Computed values

When the (110) surface plane of tetragonal aluminum (Al) in I4/mmm, #139 (d$_{slab}$ = 16.0 Å) is calculated with DFT-PBEsol, the E$_{vac}$ − E$_{F}$ is 4.32 eV. When Al (fcc, Fm-3m) is measured, the work function is 4.28 eV ((110) face).